Formula & Space group & System & lab value & Functional & Remark & Calculated lowest direct bandgap [eV] \\
\hline
Rb3TlCl4 & I4/mmm & - & - & rev-vdW-DF2 & - & 3.772 \\
alpha-PtO2 & P63mc & - & - & rev-vdW-DF2 & - & 1.841 \\
As2GaN3 & P3m1 & - & - & HSE06 & doubtful: it relaxed to a cell whose proportions differ from the given one's by over 8% & 1.413 \\
zinc-blende BeS & - & biaxially strained by +2% in the (110) plane & - & WC & - & 5.112 \\
SiGe & P21 & uniaxial [100] strain of -1% & - & GFN1-xTB (tight binding) & - & 0.813 \\
4H-SiC & - & biaxially strained by +1% in the (10-10) plane, cell otherwise fixed & unstrained SiC (cubic, F-43m): smallest direct gap = 6.0 eV (300 K) & rSCAN & - & 3.752 \\
CuNbO3 & R-3 & - & CuNbO3 (C2/m): smallest direct gap = 2.09 eV (powder, diffuse reflectance) & HSE06 & - & 2.747 \\
Sr3Ag2Mg2P4 & P-3m1 & - & - & HSE06 & - & 1.313 \\
CsMgAuSe2 & Cmme & - & - & DD-PBE0 & - & 3.552 \\
BaF2 & P-62m & - & BaF2 (Fm-3m): smallest direct gap = 11.0 eV (far-UV reflectance) & r2SCAN & - & 7.085 \\
Mg4ZnS3Se2 & R3m & biaxially strained by +1% in the (0001) plane & - & SCAN0 & - & 4.238 \\
KBaAs & F-43m & cell parameters taken from KBaP & - & LDA & - & 1.308 \\
SrLaPSe & R3m & - & - & HSE06 & - & 1.894 \\
elpasolite Cs2KGaF6 & - & - & - & PBEsol & - & 6.301 \\
Sr4PbTeSe4 & I4/m & - & - & HSE06 & - & 2.348 \\
GeF3 & Fm-3m & - & - & HSE06 & - & 5.807 \\